How well do first-principles methods describe KCu3S2 (C2/m)?

Volume
- calculated, rev-vdW-DF2: 17.73 Å³/atom
- calculated, PBEsol: 17.21 Å³/atom
- calculated, SCAN: 17.51 Å³/atom
- calculated, LDA: 16.39 Å³/atom
- calculated, rVV10: 18.28 Å³/atom
- calculated, PBE0: 18.33 Å³/atom
- calculated, LAK: 18.67 Å³/atom
- calculated, HSE06: 18.37 Å³/atom
- calculated, r2SCAN: 17.76 Å³/atom
- calculated, PBE: 18.34 Å³/atom
- calculated, AM05: 17.39 Å³/atom
- calculated, r2SCAN+D4: 17.44 Å³/atom
- calculated, r2SCAN0: 18.03 Å³/atom
- calculated, PET-MAD-S 1.6 (machine-learned potential): 17.81 Å³/atom
- lab: 18.23 Å³/atom (diffraction)

Density
- calculated, r2SCAN: 4.58 g/cm³
- calculated, PBEsol: 4.726 g/cm³
- calculated, HSE06: 4.43 g/cm³
- calculated, PBE: 4.43 g/cm³
- calculated, r2SCAN+rVV10: 4.68 g/cm³
- calculated, r2SCANh: 4.55 g/cm³
- lab: 4.46 g/cm³ (CsAg3S2 type, X-ray density, X-ray diffraction)

Band gap
- calculated, r2SCAN: 0.77 eV
- calculated, LAK, on the r2SCAN structure: 0.97 eV
- calculated, PBE0: 2.18 eV
- calculated, LDA: 0.47 eV
- calculated, HSE06 with spin-orbit coupling: 1.46 eV
- calculated, HSE06 with spin-orbit coupling, on the r2SCAN structure: 1.53 eV
- calculated, mTASK, on the r2SCAN structure: 1.66 eV
- calculated, HLE17, on the r2SCAN structure: 1.21 eV
- calculated, PBEsol: 0.46 eV
- calculated, revTPSS: 0.47 eV
- calculated, HSE06: 1.53 eV
- calculated, PBE+D3: 0.47 eV
- calculated, DD-r2SCANH with spin-orbit coupling, on the r2SCAN structure: 1.69 eV
- calculated, PBE: 0.42 eV
- lab: 1.46 eV (powder, UV-vis absorption)